Simulation summary

Formula	Symmetry	Case	Theory	Remark	Result	experiment
TaSiC2	P3m1	-3.6% uniaxial strain along [0001], other dimensions held	PBE	-	density of states within about 0.2 eV of the Fermi energy 0.229 states/eV per atom	-
Co2Pd	P-3m1	-0.75% biaxial strain in the (0001) plane	LDA	-	density of states within about 0.2 eV of the Fermi energy 0.876 states/eV per atom; average Fermi velocity 3.739 10⁵ m/s; spin polarization P close to the Fermi level -53.23 %; largest on-site spin moment 1.670 μB; elastic strain energy 2.129 meV per atom; average in-plane stress (tensile positive) -3.921 GPa	-
MoIr	R-3m	+3% biaxial strain in the (0001) plane	PBE+SOC	-	density of states within about 0.2 eV of the Fermi energy 0.840 states/eV per atom; average Fermi velocity 5.771 10⁵ m/s	-
ScVC2	R-3m	-0.75% biaxial strain in the (0001) plane	PBEsol	-	density of states within about 0.2 eV of the Fermi energy 0.220 states/eV per atom; average Fermi velocity 4.131 10⁵ m/s	-
TiNbAlC	P-6m2	+3% uniaxial strain along [0001]	RPBE	-	density of states within about 0.2 eV of the Fermi energy 0.345 states/eV per atom	-
Li6CSe	P-6m2	at 12 GPa	AM05	-	density of states within about 0.2 eV of the Fermi energy 0.106 states/eV per atom	-
AgSi3	P63/mmc	-	PBEsol	doubtful	density of states within about 0.2 eV of the Fermi energy 0.366 states/eV per atom	-
PdNiGaAg	Cm	-	LDA	-	density of states within about 0.2 eV of the Fermi energy 0.509 states/eV per atom; average Fermi velocity 5.150 10⁵ m/s	-
bcc Cr	-	-	LDA	-	density of states within about 0.2 eV of the Fermi energy 0.696 states/eV per atom; average Fermi velocity 5.551 10⁵ m/s; G_VRH 134.4 GPa; isotropic Young's modulus in the Voigt–Reuss–Hill (VRH) scheme 351.7 GPa; C11 590.1 GPa; C12 163.9 GPa	shear modulus = 115.4 GPa, Young's modulus = 279 GPa (293 K), C11 = 350 GPa (single crystal, 300 K), C12 = 68 GPa (cubic, single crystal, 298 K, adiabatic)
B2 AuLi	-	-	BLYP	-	density of states within about 0.2 eV of the Fermi energy 0.219 states/eV per atom; G_VRH 12.49 GPa; isotropic Young's modulus in the Voigt–Reuss–Hill (VRH) scheme 34.30 GPa; C11 49.66 GPa; C12 42.72 GPa; C44 27.18 GPa	-
WMoCuAl5	P4/mmm	+3% biaxial strain in the (110) plane, other dimensions held	PBE	doubtful	density of states within about 0.2 eV of the Fermi energy 0.141 states/eV per atom	-
CsNSe	Amm2	-	r²SCAN+D4	-	density of states within about 0.2 eV of the Fermi energy 0.858 states/eV per atom; average Fermi velocity 3.263 10⁵ m/s	-
Re2CoSi	F-43m	on the lattice of Mn2CoSi	PBE	-	density of states within about 0.2 eV of the Fermi energy 0.775 states/eV per atom; average Fermi velocity 2.763 10⁵ m/s; spin polarization P close to the Fermi level -18.18 %; C11 509.6 GPa; C12 604.4 GPa; C44 163.5 GPa	-
LiTlSnSb2	P-4m2	-	PBE	-	density of states within about 0.2 eV of the Fermi energy 0.299 states/eV per atom	-
ZrTiN2	R-3m	+0.8% biaxial strain in the (0001) plane	PBEsol	-	density of states within about 0.2 eV of the Fermi energy 0.390 states/eV per atom; elastic strain energy 1.918 meV per atom; average in-plane stress (tensile positive) 3.700 GPa	-
Ga2CO	R3m	-	WC	-	density of states within about 0.2 eV of the Fermi energy 0.133 states/eV per atom	-
Pd4GeTi	P-6m2	at 3 GPa	AM05	-	density of states within about 0.2 eV of the Fermi energy 0.715 states/eV per atom	-
TiTaSi4	F222	+4.5% uniaxial strain along [100]	AM05	-	density of states within about 0.2 eV of the Fermi energy 0.259 states/eV per atom	-
EuNb2O6	P4/mmm	+2% uniaxial strain along [001], other dimensions held	PBEsol	doubtful	density of states within about 0.2 eV of the Fermi energy 0.562 states/eV per atom; spin polarization P close to the Fermi level 79.89 %	-
BaMnGe	P4/nmm	-2.4% biaxial strain in the (001) plane	vdW-DF-cx	-	density of states within about 0.2 eV of the Fermi energy 0.555 states/eV per atom; largest on-site spin moment 3.502 μB	unstrained BaMnGe (P4/nmm): ordered moment = 3.7 μB (for Mn, by neutron diffraction)
SnZnSe2	P4/mmm	on the lattice of SnZnTe2	LDA	-	density of states within about 0.2 eV of the Fermi energy 0.531 states/eV per atom; average Fermi velocity 5.115 10⁵ m/s	-
Ti3HfCN3	Amm2	+2.25% biaxial strain in the (100) plane, other dimensions held	vdW-DF-C09	-	density of states within about 0.2 eV of the Fermi energy 0.375 states/eV per atom; elastic strain energy 20.70 meV per atom; average in-plane stress (tensile positive) 13.58 GPa	-
CrN	I4/mmm	on the lattice of MoN	PBE+D3(BJ)	doubtful	density of states within about 0.2 eV of the Fermi energy 0.775 states/eV per atom; average Fermi velocity 3.366 10⁵ m/s	-
CuPt-ordered InAs0.5Sb0.5	-	-	PBE	doubtful	density of states within about 0.2 eV of the Fermi energy 0.031 states/eV per atom	-
ZrTaCN	R3m	+1.5% biaxial strain in the (0001) plane	PBE	-	density of states within about 0.2 eV of the Fermi energy 0.318 states/eV per atom; average Fermi velocity 7.250 10⁵ m/s; elastic strain energy 8.119 meV per atom; average in-plane stress (tensile positive) 7.456 GPa	-
W3Mo4	Fmmm	+1.6% biaxial strain in the (001) plane	PBE	-	density of states within about 0.2 eV of the Fermi energy 0.570 states/eV per atom; elastic strain energy 11.09 meV per atom; average in-plane stress (tensile positive) 6.949 GPa	-
Ag2CuSn	Pmn2_1	at 8 GPa	PBE	-	density of states within about 0.2 eV of the Fermi energy 0.247 states/eV per atom	-
CoNiAl2	Pm	+1.6% biaxial strain in the (001) plane	LAK	-	density of states within about 0.2 eV of the Fermi energy 0.535 states/eV per atom; spin polarization P close to the Fermi level -31.88 %; largest on-site spin moment 1.406 μB	-
ordered W0.4Mo0.6	C2/m	+2% uniaxial strain along [001]	LDA	-	density of states within about 0.2 eV of the Fermi energy 0.581 states/eV per atom	-
YbReMnSb2	P3m1	at 1 GPa	PBE	4f moments left out	density of states within about 0.2 eV of the Fermi energy 0.473 states/eV per atom; spin polarization P close to the Fermi level 49.31 %; largest on-site spin moment 2.532 μB	-
GeGa2Te4	I-4m2	at 4 GPa	LDA	doubtful	density of states within about 0.2 eV of the Fermi energy 0.485 states/eV per atom	-
CeRuPO	P4/nmm	at 10 GPa	PBEsol	doubtful: the average over energy may be far from the value at the Fermi level itself, and can even change the other way	density of states within about 0.2 eV of the Fermi energy 1.045 states/eV per atom; spin polarization P close to the Fermi level 24.60 %	-